Computed values

- rhombohedral Ca3SiO5, biaxially strained by -2.4% in the (10-10) plane: PET-OMAD-S+D3(BJ) (machine-learned potential) (remark: without LO-TO splitting) highest zone-center phonon frequency 993 cm⁻¹
- Cs2 Te5 (C2/m): PET-OMat-S (machine-learned potential) volume 45.1 Å³ per atom
- Ge2 Mg1 Pt1 Sr1 (I-4m2), biaxially strained by +1.5% in the (001) plane: hybrid DFT (HSE06) volume 20.9 Å³ per atom
- Al1 B4 N5 (I-4), at 6 GPa: DFT (PBEsol) (remark: without LO-TO splitting) highest zone-center phonon frequency 1051 cm⁻¹
- stannite Cu2ZnGeSe4 (I-42m), -3.6% uniaxial strain along [100]: hybrid DFT (HSE06) calculated band gap 0.84 eV [measured: unstrained Cu2ZnGeSe4 (phase not stated): band gap = 1.63 eV (direct)]
- Ru2PtNi (P4mm): MACE-MPA-0 (machine-learned potential) (remark: without LO-TO splitting) highest zone-center phonon frequency 204 cm⁻¹
- ordered Cd0.5Hg0.5Se (Cm): PBEsol+D3 (remark: doubtful: the gap is so narrow that the bands may be crossed or inverted) calculated band gap 0.14 eV
- Ge1 Lu2 Pd2 (Immm): DFT (PBEsol) formation energy -0.87 eV per atom
- Zr2TiPt3GeSi2 (Imm2), +1.5% shear strain between [010] and [001]: DFT (PBEsol) lowest optical phonon at the zone centre (negative if imaginary) 93.93 cm⁻¹, mean electronic relative permittivity 17.33, long-wavelength refractive index (mean over directions) 4.163
- Ta1 Zr1 (P4/nmm): SOGGA lowest optical phonon at the zone centre (negative if imaginary) 104.7 cm⁻¹
- Cd1 N2 Si1 (I-42d), at 6 GPa: hybrid DFT (HSE06) calculated smallest direct gap 3.851 eV
- Ga2 Ge1 Sb2 Te7 (P-3m1): DFT (r2SCAN) (remark: doubtful: it includes the strain energy of another functional's geometry) formation energy -0.14 eV per atom
- Al2 In1 N3 (P-3m1): PBEsol+D3 calculated band gap 2.42 eV
- Ga6P2As3Sb (P-4m2): PET-OMAD-S+D3(BJ) (machine-learned potential) volume 22.0 Å³ per atom
- zinc-blende BeS (F-43m), biaxially strained by -2% in the (111) plane: MACE-MPA-0 (machine-learned potential) volume 14.0 Å³ per atom
- Au2 Ba1 Se4 Si1 (I222): DFT (PBEsol) bulk modulus 33 GPa
- Ga3 Y4 Zn1 (P4/mmm): rev-vdW-DF2 density of states within about 0.2 eV of the Fermi level 0.545 states/eV per atom
- TaPt2S3Te2Se (Cm): HSE06+D3(BJ) density of states within about 0.4 eV of the Fermi level 0.299 states/eV per atom, energy of mixing from TaPt2S3Se3 and TaPt2S3Te3 in the Cm structure -20.34 meV/atom
- As1 Ga3 P1 Sb1 (Imm2): PET-OMAD-S (machine-learned potential) formation energy -0.24 eV per atom
- ordered W0.75Mo0.25S0.75Se1.25 (P3m1), at 4.5 GPa: TASK calculated band gap 0.62 eV
- TiWCoCu (Pmmm), +1% uniaxial strain along [001]: hybrid DFT (HSE06) lowest optical phonon at the zone centre (negative if imaginary) 122.2 cm⁻¹
- Cs1 I1 Li2 Te1 (I4mm): DFT (PBEsol) mean electron effective mass 0.43 electron masses
- β-GaN, biaxially strained by -0.8% in the (001) plane: CHGNet 0.3.0 (machine-learned potential) volume 11.6 Å³ per atom [measured: unstrained GaN (P63mc): volume = 11.52 Å³/atom (diffraction)]
- Br1 Cl3 Pb1 Sr1 (Pmm2): DFT (PBEsol) volume 28.8 Å³ per atom